AgCrSe2 (silver chromium diselenide) (space group R3m, rhombohedral), opposite spins on successive (10-11) layers by WC → total magnetic moment per atom 0.00 Bohr magnetons per atom [experimental value: AgCrSe2 (hexagonal delafossite-type, polar R3m): saturation moment per atom = 0.7 μB (single crystal, in a saturating field, pulsed-field magnetization)]
GaAl3O6 (space group R3, rhombohedral), (0001) biaxial strain, ε = +0.75% by LDA → strain energy Es 1.652 meV/atom, mean in-plane stress (negative in compression) 4.163 GPa
Mg3CdZn2O6 (space group Cm), +3% uniaxial strain along [010] by LDA → conduction-band effective mass 0.23 m₀
Bi2Te3 (space group R-3m), +1.6% biaxial strain in the (0001) plane, other dimensions held by PBE+D3(BJ) → lowest zone-centre optic mode frequency (negative when imaginary) 39.91 1/cm
HfNb2MoN4 (space group P2/m, monoclinic), (001) biaxial strain, ε = +1% by PBEsol → longest center-to-vertex distance in the Nb coordination polyhedron 2.233 angstrom, (001) out-of-plane strain -0.452 %
SrCo2B2O6 (space group I-42m) by r2SCAN → total magnetic moment per atom 0.00 Bohr magnetons per atom
CaCuOSe (space group Pmmm) by LDA (remark: without LO-TO splitting) → top zone-centre optical mode 444 1/cm
La3PrO4Cl4 (space group I4mm, tetragonal) by MACE-MPA-0 (machine-learned potential) (remark: without LO-TO splitting) → top zone-centre optical mode 496 1/cm
Mg5SnO6 (space group Cm) by r2SCAN+D3(BJ)-ATM (remark: doubtful: it includes the strain energy of another functional's geometry) → E_f -2.52 eV atom⁻¹
Cu2NiSn (space group Amm2, orthorhombic), (001) biaxial strain, ε = +1% by PBEsol → a-axis length 4.295 angstrom, b-axis length 5.484 angstrom, c-axis length 9.113 angstrom, crystallographic density Dx 9.423 g/cc, average nearest-neighbor distance 2.562 angstrom, shortest Cu–neighbor distance in the first coordination shell 2.506 angstrom
MnCoNi4Al4 (space group P4mm, tetragonal), (001) biaxial strain, ε = +2% by PBE → a-axis length 2.956 angstrom, c-axis length 14.03 angstrom, crystallographic density Dx 6.188 g/cc, average nearest-neighbor distance 2.506 angstrom, shortest Mn–neighbor distance in the first coordination shell 2.496 angstrom, longest center-to-vertex distance in the Mn coordination polyhedron 2.956 angstrom
ScLuAl2O6 (space group P-3m1, trigonal) by PBEsol → E_f -3.31 eV atom⁻¹
D022 VPt3 by PBEsol → a-axis length 3.842 angstrom, c-axis length 7.824 angstrom, crystallographic density Dx 18.29 g/cc, average nearest-neighbor distance 2.717 angstrom, shortest V–neighbor distance in the first coordination shell 2.717 angstrom, longest center-to-vertex distance in the V coordination polyhedron 2.742 angstrom [experimental value: a = 3.846, c = 7.796 Å]
In3Ga2AlSb6 (space group Cm, monoclinic) by PBEsol → cell volume per atom 31.7 A^3/atom
PtNi3Ge4 (space group R3, rhombohedral), cell parameters taken from PtNi3Si4 by PBEsol → calculated electronic band gap 0.00 eV
PdAg2ZnAl4 (space group Amm2), -1.6% biaxial strain in the (010) plane by PBEsol → longest center-to-vertex distance in the Ag coordination polyhedron 3.049 angstrom, (010) out-of-plane strain 3.139 %
LaRu3Si2 (space group P6/mmm), started as P63/mcm by PW91 → average DOS within approximately ±0.4 eV of the Fermi level 0.859 states/eV per atom
SnGe2Sb2Se6 (space group R3m, rhombohedral) by rev-vdW-DF2 (remark: doubtful: the average over energy may be far from the value at the Fermi level itself, and can even change the other way) → average DOS within approximately ±0.4 eV of the Fermi level 0.196 states/eV per atom
Ag2YInS4 (space group I-4) by SevenNet-l3i5 (machine-learned potential) → cell volume per atom 26.5 A^3/atom
As4S3Te3 (space group Immm) by LDA → E_f 0.10 eV atom⁻¹
Ba2AuGaO4 (space group P4/mmm, tetragonal) by PBE+D4 → average DOS within approximately ±0.2 eV of the Fermi level 0.148 states/eV per atom
Zn4GeSiO8 (space group P3m1, trigonal) by PBEsol → mean electronic dielectric constant ε∞ 3.960, directionally averaged long-wavelength refractive index 1.990
CoFe (space group Pm-3m, cubic) by PBE → total magnetic moment per atom 2.31 Bohr magnetons per atom [experimental value: net moment = 2.42 μB/atom (at room temperature, by vibrating sample magnetometry, on an annealed powder)]
NiCuIn (space group P3m1) by MACE-MPA-0 (machine-learned potential) → cell volume per atom 14.6 A^3/atom
Sb2SSeTe (space group R3m), -0.75% biaxial strain in the (0001) plane by GW (G0W0 from PBE) → calculated electronic band gap 0.67 eV
Ag3Bi2SbSe6 (space group P-3m1) by r2SCAN → a-axis length 4.146 angstrom, c-axis length 19.75 angstrom, crystallographic density Dx 7.554 g/cc, average nearest-neighbor distance 2.886 angstrom
AsI3, sheet by LDA → electron affinity (EA) 4.05 eV
TiTaAl6 (space group C2/m, monoclinic), under biaxial strain of +2% in the (001) plane, other dimensions fixed by optB88-vdW → average DOS within approximately ±0.2 eV of the Fermi level 0.314 states/eV per atom
W2MoN3 (space group Amm2, orthorhombic) by MACE-MPA-0 (machine-learned potential) → E_f -0.31 eV atom⁻¹
tetragonal scheelite KO4I by PBEsol → calculated electronic band gap 2.34 eV
MnP-type CrP (space group Pnma), -4.5% biaxial strain in the (100) plane by AM05 → average DOS within approximately ±0.2 eV of the Fermi level 0.798 states/eV per atom
W4Se7Te (space group P3m1), +2% biaxial strain in the (0001) plane, other dimensions held by GFN1-xTB (tight binding) → calculated minimum direct band gap 1.546 eV